Simulation summary

At the DFT (PBEsol) level, rock-salt HfC shows a B0 of 249 GPa. As measured, it has a bulk modulus of 242 GPa (room-temperature experiment of Brown et al. 1966).
According to r2SCAN meta-GGA, Ag3Ta4S8 [P6_3mc, #186] has a total magnetic moment per atom of 0.00 Bohr magnetons per atom.
According to HSE06 hybrid DFT, Li2ThI6 [P-31c, #163] has a theoretical direct band gap of 3.93 eV and a bandgap calculated with spin–orbit coupling (SOC) of 3.51 eV.
At the r2SCAN with spin-orbit coupling level, HfCl2 [P6_3/mmc, #194] shows a Rashba character of the spin texture around the conduction band minimum in r²SCAN of 0.00 % and a valley splitting at the valence band maximum (r2SCAN) of 0.000 meV.
According to r2SCAN+rVV10, Hg2Be2AuAlTe6 [C2, #5] has a ρ of 6.88 g/cm^3, a ΔE vs. competing phases of 43 meV atom⁻¹ and an E_coh of 2.94 eV/atom.
At the r2SCAN meta-GGA level, ScWB2 [Cmcm] shows a modulus of rigidity of 126 GPa and a Young modulus of 311 GPa.
According to r2SCAN+rVV10, NaGaS2 [C2/c] has a ΔHf of -1.13 eV/atom.
According to r2SCAN meta-GGA, the (010) surface of MgGa2Te4 [Pc] has an E_surf of 0.29 J/m^2.
At the r2SCAN meta-GGA level, a (110)-oriented surface of TiNiCu2 [I4/mmm, #139] (NM calculation) shows an E_surf of 2.19 J/m^2.
According to r2SCAN+rVV10, CdInGaS4 [I-4] has a modulus of rigidity of 18 GPa and a Young modulus of 47 GPa.
According to r2SCAN+U, CuMn2O4 [Imma, #74] has a ρ of 5.37 g/cm^3 and a DOS at the Fermi level of 0.089 per eV per atom. In experiments on CuMn2O4 (Fd-3m), the density is 5.01 g/cm³.
At the r2SCAN meta-GGA level, Mn4GeAs [P4mm, #99] shows a B0 of 68 GPa.
According to r2SCAN meta-GGA, Ca4TiSn3O12 [R-3, #148] has a B0 of 140 GPa.
At the r2SCAN meta-GGA level, a (001)-oriented surface of VB2 [C2/m, #12] shows a WF of 6.51 eV. In experiments on VB2 (P6/mmm), the work function is 3.88 eV (probably effective work function, type uncertain, thermionic emission).
At the r2SCAN meta-GGA level, Ac3Pd4H12 [Im-3m, #229] shows a total magnetic moment per atom of 0.00 Bohr magnetons per atom.
At the r2SCAN meta-GGA level, Hf2Ti3Sn4N3 [R3m, #160] shows a total magnetic moment per atom of 0.00 Bohr magnetons per atom.